Calculated properties

We ran HSE06 on CuIr3Zr2Si4 (P-4m2, No. 115) and found that its V/N is 15 Å^3/atom.
We ran LDA on InTiCl6 (R-3, No. 148) and found that its single-crystal elastic constant C33 is 73.36 GPa, its single-crystal elastic constant C44 is 30.17 GPa, its Poisson's ratio (Hill) is 0.254, its longitudinal sound velocity v_l (polycrystalline) is 4.469 km s⁻¹, its aggregate shear-wave velocity V_S is 2.567 km s⁻¹ and its θ_D from the mean sound velocity is 304.3 K.
When SrBaPBr (R3m, No. 160) is calculated with N12 (remark: doubtful), the hole conductivity effective mass (directional harmonic mean) is 1.656 m0.
We ran PBEsol on Sn3Pb2Si3 (P3m1) (at 2 GPa) and found that its V/N is 29 Å^3/atom.
When AlCu4Rh2 (C2/m, No. 12) is calculated with PBEsol, the calculated E_g is 0.0 eV.
When Fe2WMoAs4 (Pm, No. 6) is calculated with HSE06, the calculated E_g is 0.0 eV.
When CoRuSi (P4/nmm, No. 129) is calculated with PBEsol, the aggregate shear-wave velocity V_S is 3.371 km s⁻¹ and the θ_D from the mean sound velocity is 492.5 K.
When ZnPd6Ta (P4/mmm, No. 123) (P = 12 GPa) is calculated with r2SCAN (remark: doubtful), the N(E) within ~0.2 eV of E_F is 0.350 states/eV per atom.
We ran vdW-DF on SnH8 (I-4m2) (at 1 GPa) and found that its electron effective mass m* is 0.59 m0.
When Mg2SbAs3 (Cmc21) (at 2 GPa) is calculated with WC, the electron effective mass m* is 0.36 m0.
We ran HISS+SOC on CoIr2Zr (P4/mmm, No. 123) (remark: without LO-TO splitting) and found that its highest optical phonon frequency at Γ is 236 cm-1.
When AlGa3TeSeS2 (P1) (P1 order with 0% unlike pairs) is calculated with r2SCAN+D3(BJ), the relative energy E_rel (reference: Cm ordering) is 32.28 meV atom⁻¹.
We ran HSE06+D3(BJ) on C12H8AgN5O3 (C2, No. 5) (P = 1.5 GPa) and found that its electron effective mass m* is 2.16 m0.
We ran optB88-vdW on GaZn2Ge (Pmma, No. 51) and found that its N(E) within ~0.2 eV of E_F is 0.327 states/eV per atom.
When mercury dibromide (HgBr2) (Cmc21, No. 36) (P = 1.5 GPa) is calculated with r2SCAN+D3(BJ) (remark: doubtful; without LO-TO splitting), the highest optical phonon frequency at Γ is 221 cm-1.
When C8H8N2O2 (C2/c, No. 15) is calculated with HISS, the calculated E_g is 3.9 eV.
We ran HSE06+BSE on trigonal elemental selenium (P3121, No. 152) ([11-20]–[0001] shear strain: +4.5%) and found that its median energy of optical excitations is 3.663 eV.
We ran r2SCAN on V2SnO6 (P-31m) (no spin) and found that its calculated E_g is 0.0 eV.
We ran PBEsol on Co2Ni (Fd-3m, No. 227) (in the unit cell of RhCo2) and found that its average nearest-neighbor distance ⟨d_NN⟩ is 2.449 Å and its Ni-site bond length averaged over the 16 nearest neighbours is 2.746 Å.
We ran r2SCAN on scandium sesquitelluride (Sc2Te3) (Fddd, No. 70) ([100]–[001] shear strain: +3.6%) and found that its calculated minimum direct energy gap is 0.359 eV.
We ran PBEsol on Pt5Si3 (Pbam, No. 55) (remark: without LO-TO splitting) and found that its highest optical phonon frequency at Γ is 445 cm-1.
We ran PBEsol on AgCr3Se8 (C2/m, No. 12) (ferromagnetic (010) sheets with alternating magnetization) and found that its total magnetic moment per atom is 0.0 Bohr magnetons per atom.
We ran rev-vdW-DF2 on Sn2VHfS8 (P3m1, No. 156) (biaxially strained by +0.5% in the (0001) plane) and found that its total magnetic moment per atom is 0.1 Bohr magnetons per atom.
When Zn2Mg2SSe3 (R3m, No. 160) is calculated with r2SCAN, the E_f is -1.2 eV atom⁻¹.
When Ni14PtFe (Amm2, No. 38) is calculated with PBEsol, the V/N is 11 Å^3/atom.
We ran MACE-MPA-0 (machine-learned potential) on Fe3CoTa4 (I4/mmm, No. 139) and found that its single-crystal elastic constant C44 is 71.19 GPa, its Poisson's ratio (Hill) is 0.381, its longitudinal sound velocity v_l (polycrystalline) is 4.531 km s⁻¹, its aggregate shear-wave velocity V_S is 1.990 km s⁻¹ and its θ_D from the mean sound velocity is 275.7 K.
When AgErTe2 (P-421m, No. 113) (P = 1 GPa) is calculated with PBEsol, the total magnetic moment per atom is 0.7 Bohr magnetons per atom.
When Hg2CdMgSe4 (Pmm2, No. 25) is calculated with SCAN+rVV10, the electron effective mass m* is 0.05 m0.
We ran HISS on Mn2Ni4PtPd (Pmmm) (+2.25% biaxial strain in the (001) plane, other dimensions held) and found that its total magnetic moment per atom is 1.6 Bohr magnetons per atom.
When Cu2RuO5 (I4mm, No. 107) (biaxially strained by -1.6% in the (001) plane) is calculated with LDA, the N(E) within ~0.2 eV of E_F is 0.224 states/eV per atom.
When C24H12 (P21/c) is measured, the optical gap is 2.8 eV (film, 100 nm, electron energy-loss spectroscopy). When coronene (C24H12) (P21/c, No. 14) is calculated with vdW-DF-cx, the calculated minimum direct energy gap is 2.596 eV.
We ran MVS on C3H12AlN (R3m, No. 160) and found that its electron effective mass m* is 1.54 m0.